Computed values

Formula; Symmetry; System; Method; Remark; Highest zone-center phonon [cm-1]; measured
Ag1 Ti1 Zr1; No. 129; -; PBEsol; without LO-TO splitting; 294; -
Cd4 Mg1 S3 Te2; No. 160; -; r2SCAN; without LO-TO splitting; 359; -
NbGa3; I4/mmm; -0.8% uniaxial strain along [001]; PBEsol; without LO-TO splitting; 249; -
Cd2 K2 S4 Sr1; No. 12; on the lattice of K2SrZn2S4; PBEsol; without LO-TO splitting; 321; -
O9 Sr3 Ti2 Zr1; No. 164; +2.4% biaxial strain in the (0001) plane, other dimensions held; PBEsol; without LO-TO splitting; 786; -
Ga2Al2BP5; R3m; -; GFN1-xTB (tight binding); without LO-TO splitting; 641; -
Al1 B1 Cr2; No. 194; +1.6% uniaxial strain along [11-20]; PBEsol; without LO-TO splitting; 732; -
Cu3 Ir4; No. 146; -; HSE12; without LO-TO splitting; 229; -
F6 Ni1 V1; No. 148; on the lattice of NiWF6; PBEsol; without LO-TO splitting; 539; -
NiCuAl; Cmcm; -1.2% biaxial strain in the (010) plane; r2SCAN; without LO-TO splitting; 365; -
CoRuAu2; I-4m2; -; HSE12s; without LO-TO splitting; 178; -
Cs1 H1 I2; No. 140; -; r2SCAN; without LO-TO splitting; 760; -
Cs1 Sb1 Zn1; No. 187; -; PET-OMat-S+D3(BJ) (machine-learned potential); without LO-TO splitting; 195; -
Au1 Co1 Sn4; No. 123; -; PBEsol; without LO-TO splitting; 174; -
In3 Ta5; No. 65; -; r2SCAN; without LO-TO splitting; 197; -
Ba1 Rh2 Si1; No. 166; -; PBEsol; without LO-TO splitting; 334; -
PtSeSO8; Cm; +0.8% biaxial strain in the (010) plane; r2SCAN+D3(BJ); without LO-TO splitting; 1343; -
Mg2 S1 Te3 Zn2; No. 25; -; r2SCAN; without LO-TO splitting; 339; -
Y2AlN3; Immm; -; r2SCAN; without LO-TO splitting; 596; -
BaSrAg2S2Se; Cm; at 2 GPa; r2SCAN; without LO-TO splitting; 266; -
PtCoO2; R-3m; +2.4% biaxial strain in the (0001) plane, other dimensions held; PET-MAD-S 1.6 (machine-learned potential); without LO-TO splitting; 684; unstrained PtCoO2 (delafossite, R-3m): highest zone-centre phonon 728 cm⁻¹ (A1g, highest of Raman-active modes only, Raman scattering)
B1 C1 Co2 La4 Zn2; No. 139; -; MACE-MPA-0 (machine-learned potential); without LO-TO splitting; 792; -
La4 O4 S1 Te1; No. 65; -; PBEsol; without LO-TO splitting; 535; -
C4 Hf1 Mo1 Si2; No. 156; -2% biaxial strain in the (0001) plane; r2SCAN; without LO-TO splitting; 901; -
titanium(IV) oxide (TiO₂); No. 72; -; PBEsol; without LO-TO splitting; 971; TiO2 (rutile, P42/mnm): highest zone-centre phonon 826 cm⁻¹ (Raman)
MgScNO; P4/mmm; at 7.5 GPa; r2SCAN; without LO-TO splitting; 581; -
TlSbS3; Cmc21; -; PET-OMat-S+D3(BJ) (machine-learned potential); without LO-TO splitting; 294; -
S2 Se4 V2 W1; No. 8; on the lattice of WMo2S2Se4; rVV10; without LO-TO splitting; 371; -
As2 Cu1 Ni1 Sr2; No. 187; -; HISS; without LO-TO splitting; 224; -
Cu2 S3 Si1; No. 44; -; PBEsol; without LO-TO splitting; 546; -
Mg1 S4 Se1 Zn4; No. 160; +1% biaxial strain in the (0001) plane; PBEsol; without LO-TO splitting; 380; -
Mo4 Ta1 Ti3; No. 47; -; PET-OMat-S (machine-learned potential); without LO-TO splitting; 248; -